## tetragonal scandium aluminum nitride (ScAl2N3) (No. 119), +2% uniaxial strain along [001]
PBEsol results
volume per atom: 11.7 Å^3/atom

## rhombohedral B1 In1 N1 P1 (No. 160), at 15 GPa
PBEsol results
volume per atom: 12.5 Å^3/atom

## monoclinic zirconium titanium carbide (ZrTi3C2) (No. 6)
r2SCAN+SOC results
volume per atom: 14.2 Å^3/atom

## MgSnSe2 (P-3m1)
LDA results
volume per atom: 23.2 Å^3/atom

## tetragonal cerium gold silicide (CeAu2Si2) (No. 139)
PBEsol results
volume per atom: 18.4 Å^3/atom
measured: volume = 19.16 Å³/atom (diffraction)

## AlB3N4 (P-43m)
LDA results
volume per atom: 6.8 Å^3/atom

## tetragonal FePt3 intermetallic (No. 139)
HSE06 results
volume per atom: 14.8 Å^3/atom
measured: FePt3 (Pm-3m): volume = 14.42 Å³/atom (diffraction)

## orthorhombic As1 Ga4 N1 P2 (No. 25)
r2SCAN+rVV10+SOC results
volume per atom: 18.1 Å^3/atom

## rhombohedral radium calcium selenide (RaCaSe2) (No. 166)
SOGGA results
volume per atom: 31.1 Å^3/atom

## monoclinic Sr2Bi3 intermetallic (No. 12)
MACE-MPA-0 (machine-learned potential) results
volume per atom: 36.8 Å^3/atom
measured: Sr2Bi3 (Pnna): volume = 35.03 Å³/atom (diffraction)

## cubic LaY3 intermetallic (No. 221)
LDA results
volume per atom: 30.4 Å^3/atom

## orthorhombic hafnium tantalum tungsten carbide (Hf2TaWC4) (No. 65)
r²SCAN results
volume per atom: 11.5 Å^3/atom

## monoclinic As3 Ga5 In2 Sb4 (No. 8)
HSEsol results
volume per atom: 27.0 Å^3/atom

## CdBeSeTe (P3m1)
SCAN+rVV10 results
volume per atom: 25.2 Å^3/atom

## RuRh2Zn (P4/mmm)
rev-vdW-DF2 results
volume per atom: 13.6 Å^3/atom

## orthorhombic Nb5Ag intermetallic (No. 65), +1.5% uniaxial strain along [100]
PBEsol results
volume per atom: 17.5 Å^3/atom